Tl4HfS4 (P-1): calculated and measured properties

Volume: calculated: r²SCAN+rVV10 26.17 Å³/atom | expt.: 26.25 Å³/atom (296 K, diffraction)